Simulation summary

We ran r2SCAN meta-GGA on Cs$_{2}$SrPb$_{2}$Se$_{4}$ (cesium strontium lead selenide) (C2/m) (-1.5% biaxial strain in the (001) plane) (remark: without LO-TO splitting) and found that its highest zone-center phonon frequency is 179 cm-1.

We ran PET-OMat-S (machine-learned potential) on La$_{3}$Tl$_{3}$S$_{3}$TeSe$_{2}$ (Cm) and found that its formation energy is -1.45 eV/atom.

When ordered Cd$_{0.2}$Hg$_{0.4}$Zn$_{0.4}$Se (R3m) (+3.6% biaxial strain in the (0001) plane) is calculated with r²SCAN+D4, the volume is 27.4 Å³/atom.

When In$_{2}$GeF$_{4}$ (I4/mmm) is calculated with rVV10, the formation energy is -1.95 eV/atom.

We ran MS-B86bl on ordered Cd$_{0.25}$Hg$_{0.25}$Zn$_{0.5}$Se (P$\bar{4}$2m) (+1.5% shear strain between [110] and [001]) and found that its energy relative to the unstrained cell is -0.012 meV/atom and its shear stress is 0.356 GPa.

We ran RPA@r²SCAN on Nb$_{2}$Zn intermetallic (I4/mmm) and found that its formation energy is 0.03 eV/atom.

When PtNiAgAl3 (P4mm) is calculated with HSE06 hybrid DFT, the density of states within about 0.4 eV of the Fermi level is 0.246 states/eV per atom.

We ran r2SCAN meta-GGA on MgPd$_{5}$ intermetallic (Cmmm) and found that its density of states within about 0.2 eV of the Fermi level is 0.963 states/eV per atom.

When LaNi$_{3}$Cu$_{2}$ intermetallic (P6/mmm) (+2.4% biaxial strain in the (0001) plane) is calculated with DFT-LDA, the calculated band gap is 0.00 eV. Measurements on unstrained LaNi3Cu2 (Haucke compound, P6/mmm) find a band gap of 0 eV (a metal, no gap).

When ZnCdSi2P3As (P1) is calculated with r2SCAN meta-GGA, the density is 4.032 g/cm³, the mean distance to the nearest neighbour is 2.318 Å, the lattice constant a is 5.567 Å, the lattice constant b is 5.596 Å, the lattice constant c is 6.593 Å and the mean distance from Zn to its 4 nearest neighbours is 2.418 Å.

We ran r²SCANh on wurtzite CdSe (P63mc) (+2.25% shear strain between [1-100] and [0001]) and found that its calculated smallest direct gap is 1.609 eV. In experiments on unstrained CdSe (hexagonal, P63mc), the band gap is 1.74 eV.

We ran r2SCAN meta-GGA on V$_{3}$Re$_{5}$ intermetallic (P4/mmm) and found that its volume is 14.0 Å³/atom.

When La$_{3}$Ge (lanthanum germanide) (I4/mmm) (on the lattice of La3Sn) is calculated with r2SCAN meta-GGA (remark: doubtful), the Drude plasma energy (along c) is 3.840 eV.

When La4RuCu (Cmmm) is calculated with PET-OMat-S (machine-learned potential), the volume is 33.7 Å³/atom.

When HfSc$_{3}$Pd$_{2}$Au$_{6}$ intermetallic (I4mm) is calculated with r2SCAN meta-GGA, the volume is 17.9 Å³/atom.

When Ti$_{6}$O (titanium oxide) (P$\bar{3}$1m) (-1% uniaxial strain along [11-20]) is calculated with CHGNet 0.3.0 (machine-learned potential), the volume is 15.5 Å³/atom. Measurements on unstrained Ti6O (P-31m) find a volume of 15.43 Å³/atom (diffraction).

When ZrCo2P2 (P-3m1) (at 3 GPa) is calculated with DFT (PBEsol), the volume is 13.5 Å³/atom.

When YScPdCu (Amm2) is calculated with r²SCAN+SOC, the density of states within about 0.2 eV of the Fermi level is 0.673 states/eV per atom and the mean Fermi velocity is 3.813 10⁵ m/s.

We ran rVV10 on germanium dibromide (GeBr$_{2}$) (P2$_{1}$2$_{1}$2$_{1}$) and found that its lowest optical phonon at the zone centre (negative if imaginary) is 14.79 cm⁻¹.

We ran r2SCAN meta-GGA on ZrNbTi$_{2}$Si$_{4}$ (zirconium niobium titanium silicide) (Pm) and found that its volume is 15.7 Å³/atom.

When GeSe2 (P42/mnm) is calculated with PET-OMAD-S (machine-learned potential), the volume is 23.3 Å³/atom.

When YCuNiB$_{2}$C (I$\bar{4}$m2) is calculated with r2SCAN meta-GGA, the density is 6.102 g/cm³, the mean distance to the nearest neighbour is 1.863 Å, the lattice constant a is 3.517 Å, the lattice constant c is 10.77 Å and the mean distance from the Cu site to its 4 nearest neighbours is 2.142 Å.

We ran PET-MAD-S 1.6+D3(BJ) (machine-learned potential) on Cd$_{4}$Hg$_{3}$S$_{6}$Se (R3m) (at 2 GPa) (remark: without LO-TO splitting) and found that its highest zone-center phonon frequency is 310 cm-1.

When FeSi-type RuSi (P213) (+2.25% biaxial strain in the (001) plane) is calculated with TPSS (remark: doubtful: the gap is so narrow that the bands may be crossed or inverted), the calculated band gap is 0.07 eV. In the lab, unstrained RuSi (P213) shows a band gap of 0.31 eV (activated resistivity).

We ran r2SCAN meta-GGA on magnesium cyanamide (MgCN$_{2}$) (R$\bar{3}$m) and found that its hole mass (harmonic mean over directions) is 1.168 m_e.

When ScAuO2 (P63/mmc) is calculated with r²SCAN+D3(BJ)-ATM, the volume is 13.7 Å³/atom.

When Sc$_{2}$ZnIn intermetallic (Fm$\bar{3}$m) (on the lattice of Sc2ZnAl) is calculated with HSE06 hybrid DFT, the density of states within about 0.2 eV of the Fermi level is 0.496 states/eV per atom and the mean Fermi velocity is 4.211 10⁵ m/s.

When BaLa$_{2}$Se$_{3}$ (barium lanthanum selenide) (P$\bar{3}$m1) is calculated with DFT (PBEsol), the density of states within about 0.2 eV of the Fermi level is 0.465 states/eV per atom.

When ordered Ge$_{0.3}$Si$_{0.7}$ (R3m) (+0.75% biaxial strain in the (0001) plane) is calculated with MACE-MPA-0 (machine-learned potential), the volume is 21.4 Å³/atom.

We ran optB86b-vdW on NbZn$_{2}$Ga intermetallic (P4/mmm) and found that its volume is 15.1 Å³/atom.

When CaVB$_{4}$ (calcium vanadium boride) (P6/mmm) (on the lattice of CaNbB4) is calculated with r2SCAN meta-GGA, the resistivity times mean free path, ρλ (along c) is 19.85 10⁻¹⁶ Ω m².

When SnSi$_{5}$ (tin silicide) (Imm2) is calculated with HSE06 hybrid DFT, the calculated band gap is 0.88 eV.